With GAM, we obtain for Pb7S5SeTe in R3m a computed direct gap E_g,dir of 0.688 eV.
With SCAN, we obtain for KB2SbO6 in R-3, rhombohedral an atomic volume of 12.5 Å^3/atom. In experiments on KB2SbO6 (Cc), the volume is 12.15 Å³/atom (293 K, diffraction).
With HSE06+D3, we obtain for CB4Cl6O in R3m, rhombohedral (P = 1 GPa) a computed electronic band gap of 5.34 eV.
With PET-OMAD-S (machine-learned potential), we obtain for Mg3Hg3S4Se2 in P3m1, trigonal a lowest zone-center optical phonon frequency (negative if imaginary) of 16.62 cm⁻¹.
Calculations on RuCo3NiAg3 in P1 (P1 order with 47% unlike pairs) with r2SCAN meta-GGA (remark: doubtful) yield an E − E(P1 order, 40% unlike pairs) of 3.976 meV/atom.
With HSE06 hybrid DFT, we obtain for Sc2NAs in R-3m (remark: doubtful: it includes the strain energy of another functional's geometry) a formation energy of -1.60 eV/atom.
With DFT (PBEsol), we obtain for Ba2CoAuN in P4/mmm, tetragonal ((001)-plane biaxial strain: -1%) a D(E) averaged from about 0.2 eV below to about 0.2 eV above E_F of 0.447 states/eV per atom, a total energy per atom referenced to zero strain of 2.165 meV/atom and a mean in-plane stress σ_∥ (positive = tensile) of -1.487 GPa.
With DFT (PBEsol), we obtain for Ta6FeP2 in P-62m, hexagonal an atomic volume of 15.4 Å^3/atom.
With r2SCAN meta-GGA, we obtain for WNi7 in Fm-3m, cubic (under uniaxial strain of +2.4% in the [111] direction) (remark: doubtful) a highest spin magnetic moment among all atomic sites of 0.893 μB.
With DFT-LDA, we obtain for Pt3Ni2GeSi4 in Amm2 a D(E) averaged from about 0.2 eV below to about 0.2 eV above E_F of 0.445 states/eV per atom.
Calculations on SrHgGeSe4 in Ama2 (at 2 GPa) with DFT (PBEsol) yield a conduction-band effective mass of 0.43 m0.
With DFT (PBEsol), we obtain for K2PdF3Cl in Amm2, orthorhombic a θ_D from the mean sound velocity of 223.7 K.